Calculated properties

rhombohedral W₄Te₃ in R3̄m, no. 166; HSE06+D3(BJ); calculated energy band gap: 0.00 eV
cubic Cu₅La in F4̄3m, no. 216; r2SCAN+SOC; calculated energy band gap: 0.00 eV; vs measured: Cu5La (Haucke compound, P6/mmm): band gap = 0 eV (a metal, no gap)
tetragonal Au₃Pt₄Cr in I4/mmm, no. 139; LDA; calculated energy band gap: 0.00 eV
tetragonal Sn₂Ge₂SSe₃ in I4/mmm, no. 139, pressure: 2 GPa; HSE; calculated energy band gap: 0.00 eV
tetragonal Au₈Hf in I4/mmm, no. 139; HSE; calculated energy band gap: 0.00 eV
tetragonal ordered Ta₀.₅Nb₀.₅ in P4/nmm, no. 129; GGA-PBEsol; calculated energy band gap: 0.00 eV
tetragonal hafnia (HfO₂) in P4₂/nmc, no. 137; WC; calculated energy band gap: 4.62 eV; vs measured: HfO2 (phase not stated): band gap = 5.6 eV (approximate, gate dielectric)
tetragonal Cr₂CdSrO₈ in I4̄m2, no. 119; CAM-B3LYP+SOC; calculated energy band gap: 6.99 eV
YTa3O9 in Pnma; HSE; calculated energy band gap: 4.31 eV
In2Ge2O5 in P-3m1; SCAN0; calculated energy band gap: 1.89 eV
rhombohedral Sc₂SbSe in R3̄m, no. 166; LDA; calculated energy band gap: 0.00 eV
trigonal Bi₃Ga₃Au₄ in P3m1, no. 156; HISS; calculated energy band gap: 0.00 eV
tetragonal HfCdF₆ in P4/mmm, no. 123, (001) plane strained biaxially by -1.5%; r²SCAN; calculated energy band gap: 0.00 eV
monoclinic NiCoZr₂Si₂ in C2/m, no. 12, uniaxial strain ε = +1.5% along [100]; OFR2; calculated energy band gap: 0.00 eV
RhPd4Zn5 in P4/mmm; HSE; calculated energy band gap: 0.00 eV
orthorhombic Al₄RhCoIr in Amm2, no. 38, (001) plane strained biaxially by -2%; HSE; calculated energy band gap: 0.00 eV
orthorhombic AlCuZr in Imma, no. 74; HSE12s; calculated energy band gap: 0.00 eV
trigonal GaGeS₃ in P3̄1m, no. 162; rev-vdW-DF2; calculated energy band gap: 0.92 eV
CsKCd2As2 in P3m1, on the lattice of CsKPb2As2; HSE; calculated energy band gap: 0.00 eV
cubic molybdenum monocarbide in Fm3̄m, no. 225; LDA; calculated energy band gap: 0.00 eV; vs measured: band gap = 0 eV (NaCl type, a metal, no gap)
CsIBr in C2/m, C2/m order with 50% unlike pairs; HISS; calculated energy band gap: 3.50 eV
orthorhombic AgMgRbTe₂ in Cmme, no. 67; HSE; calculated energy band gap: 2.93 eV
triclinic Cu₂AgCo₉ in P1̄, no. 2, (001) plane strained biaxially by -0.5%; HSE; calculated energy band gap: 0.00 eV
tetragonal Cu₂Y₂Cd in P4/mbm, no. 127, keeping the MgY₂Cu₂ lattice; HSE; calculated energy band gap: 0.00 eV
orthorhombic Sn₂AuSr in Cmcm, no. 63, uniaxial strain ε = -2% along [100]; r²SCAN; calculated energy band gap: 0.00 eV
SnSi8C in R3m, -1.6% uniaxial strain along [11-20]; HSE; calculated energy band gap: 0.00 eV
monoclinic Sn₂PbMgSe₄ in P2/m, no. 10; LDA; calculated energy band gap: 0.00 eV
orthorhombic ordered Hf₀.₅Zr₀.₅O₂ in Cmmm, no. 65, sheared by +0.75% between the [100] and [001] axes; SCAN0; calculated energy band gap: 6.42 eV
K2NiF4-type FeSr₂O₄, moments aligned in the same direction; WC; calculated energy band gap: 0.00 eV
rhombohedral platinum (Pt) in R3̄m, no. 166; MS-PBEl; calculated energy band gap: 0.00 eV; vs measured: Pt (Fm-3m): band gap = 0 eV (a metal, no gap)
LaFeSi in P4/nmm, +1.5% biaxial strain in the (100) plane; HSE; calculated energy band gap: 0.00 eV
C8H16N2O8S2 in P-1, -0.5% uniaxial strain along [001]; HSE06+D3; calculated energy band gap: 4.79 eV